* Ti2BN [Cmcm]: rSCAN density of states within about 0.2 eV of the Fermi level 0.358 states/eV per atom
* tantalum nickel germanide (TaNiGe) [Imm2]: r²SCAN formation energy -0.4 eV per atom
* Au6In5 intermetallic [C2/m]: HSE06 volume 21 Å³ per atom
* CoNiCu3Al5 [Cm]: r²SCAN density 5.609 g/cm³, mean distance to the nearest neighbour 2.412 Å, lattice constant a 11.86 Å, lattice constant b 3.996 Å, lattice constant c 6.593 Å, β of the conventional cell 122.9 °
* CsCl-type ScCu: PBEsol volume 17 Å³ per atom [experiment: volume = 17.26 Å³/atom (diffraction)]
* La4GeP2Se [Imma]: SG4 density of states within about 0.4 eV of the Fermi level 0.344 states/eV per atom
* calcium rhodium palladium germanide (CaRhPdGe2) [I-4m2]: r²SCAN bulk modulus 104 GPa
* SiSe2 [Ibam], -1.5% uniaxial strain along [100]: HSE06+D3 calculated band gap 2.9 eV [experiment: unstrained SiSe2 (phase not stated): band gap = 2.4 eV]
* CuAgBiF8 [Cm], -0.75% uniaxial strain along [100]: HSE06 calculated band gap 1.5 eV
* tungsten titanium molybdenum telluride (WTiMo2Te8) [Imm2], +1.2% uniaxial strain along [010]: rev-vdW-DF2 volume 26 Å³ per atom
* C11b NbSi2: r²SCAN+rVV10 volume 15 Å³ per atom [experiment: NbSi2 (P6222): volume = 14.60 Å³/atom (diffraction)]
* lithium sodium aluminum selenide (LiNaAl2Se4) [Amm2]: M06-SX calculated band gap 3.0 eV
* ZrTi2Pt intermetallic [Ama2]: PBEsol volume 17 Å³ per atom
* Fe3Co3Pd2 intermetallic [P4mm], at 6 GPa: TM net magnetic moment 1.8 μB per atom
* Ta3Pd intermetallic [Cmcm]: PBEsol density of states within about 0.2 eV of the Fermi level 0.857 states/eV per atom, shear modulus (Hill average) 68.59 GPa, Young's modulus (Hill average) 185.9 GPa, Poisson's ratio (Hill average) 0.355, longitudinal speed of sound in a polycrystal 4.371 km/s, transverse speed of sound in a polycrystal 2.071 km/s
* Ag2HgSnS3Se [Pm]: MS0 volume 26 Å³ per atom
* SnMoS2Se2 [Pm], at 2 GPa: BEEF-vdW volume 23 Å³ per atom
* NbMnAl intermetallic [P63/mmc], on the lattice of NbMnGa: PBEsol calculated band gap 0.0 eV
* Cs3SF [Pm-3m]: evGW@r²SCAN calculated band gap 4.5 eV
* yttrium scandium aluminum nitride (Y2ScAlN4) [C2/m], -1% uniaxial strain along [010]: PET-MAD-S 1.6 (machine-learned potential) volume 12 Å³ per atom
* mercury chloride (HgCl2) [R-3m], on the lattice of CdCl2: HSE06 calculated smallest direct gap 3.450 eV [experiment: unstrained HgCl2 (Pnma): band gap = 4.4 eV]
* Sb3P5O14 [P-1]: r²SCAN (remark: doubtful: it includes the strain energy of another functional's geometry) formation energy -1.6 eV per atom
* samarium ruthenium germanide (SmRuGe) [P4/nmm], on the lattice of SmFeGe: HSE06 calculated band gap 0.0 eV
* UCd2O5 [C2/c]: r²SCAN lowest optical phonon at the zone centre (negative if imaginary) 32.04 cm⁻¹, mean electronic relative permittivity 4.476, long-wavelength refractive index (mean over directions) 2.116